1. InCsCl3 (space group I4/m, tetragonal): HSE06 computed band gap 2.99 eV [experimental value: optical gap = 2.9 eV (charge-ordered distorted double perovskite, 300 K, optical absorbance in diamond anvil cell)]
2. RbSb (space group P212121, orthorhombic): B3LYP computed band gap 1.41 eV [experimental value: band gap = 0.88 eV]
3. KGaSnSe4 (space group I222): HSEsol computed band gap 2.69 eV [experimental value: KGaSnSe4 (γ, cubic, Pa-3): band gap = 2.1 eV]
4. copper zinc germanium selenide (space group I-4, tetragonal), r2SCAN-optimized structure: DD-RSH-CAM with spin-orbit coupling computed band gap 1.34 eV [experimental value: band gap = 1.38 eV (powder, diffuse reflectance)]
5. beryllium aluminate (space group Pnma, orthorhombic), r2SCAN-optimized structure: QSGW computed band gap 11.34 eV [experimental value: band gap = 9.0 eV (approximate value)]
6. wurtz-stannite CdLi2GeS4: HSE06+D3 computed band gap 3.63 eV [experimental value: band gap = 3.1 eV]
7. ruthenium sesquisilicide (space group Pbcn, orthorhombic): rev-vdW-DF2 computed band gap 0.54 eV [experimental value: band gap = 1.04 eV (orthorhombic, single crystal)]
8. orthorhombic silicon diselenide, based on the r²SCAN-rVV10 crystal structure: evGW0 computed band gap 3.70 eV [experimental value: SiSe2 (phase not stated): band gap = 2.4 eV]
9. calcium metavanadate (space group C2/m, monoclinic), r2SCAN-optimized structure: r2SCANh computed band gap 4.12 eV
10. CaZn2P2 (space group P-3m1), on the r2SCAN structure: evGW0 computed band gap 1.89 eV
11. antifluorite potassium telluride: B3LYP computed band gap 3.22 eV
12. gamma-silver tungstate (space group Fd-3m, cubic), r2SCAN-optimized structure: r2SCAN0 computed band gap 4.36 eV [experimental value: band gap = 3.21 eV (powder, diffuse reflectance)]
13. Cs3Bi2I6Cl3 (space group P-3m1), on the r2SCAN+rVV10 structure: B3LYP (remark: it relaxed far from the starting structure) computed band gap 3.04 eV [experimental value: optical gap = 2.07 eV]
14. double perovskite cesium sodium iron chloride: PBE0 computed band gap 3.91 eV [experimental value: band gap = 2.07 eV]
15. AgTe (space group Pnma, orthorhombic): HSEsol computed band gap 0.77 eV [experimental value: band gap = 0.73 eV (orthorhombic)]
16. Hg3AsS4Cl (space group P63mc, hexagonal), r2SCAN-optimized structure: G₀W₀@r2SCAN computed band gap 2.60 eV [experimental value: band gap = 2.41 eV (optical absorption)]
17. LiBO2 (space group P21/c): r2SCAN0 computed band gap 8.64 eV [experimental value: optical gap = 7.56 eV (vacuum-UV transmission cutoff)]
18. β-Ga2O3 (space group C2/m), on the r2SCAN structure: G₀W₀@PBE computed band gap 4.44 eV [experimental value: band gap = 4.7 eV (β, approximate)]
19. β-cadmium diphosphide: HSEsol computed band gap 2.08 eV [experimental value: band gap = 2.02 eV (single crystal, 293 K)]
20. delafossite cuprous ferrite: PBE+D3 computed band gap 0.17 eV [experimental value: band gap = 1.5 eV (delafossite)]
21. cesium tellurium iodide (space group Fm-3m, cubic), based on the r²SCAN-rVV10 crystal structure: G₀W₀@r2SCAN, plus r2SCAN's shift by spin-orbit coupling computed band gap 2.00 eV [experimental value: optical gap = 1.59 eV (approximate, UV-visible diffuse reflectance)]
22. VAlTe2O8 (space group P21/c, monoclinic), based on the r²SCAN-rVV10 crystal structure: B3LYP computed band gap 4.28 eV [experimental value: band gap = 2.9 eV (UV-vis diffuse reflectance)]
23. calcite-type iron borate (space group R-3c, rhombohedral), geometry: r2SCAN+U: HSE06 computed band gap 3.66 eV
24. body-centered cubic silver phosphate, r2SCAN-optimized structure: HSE06 computed band gap 1.77 eV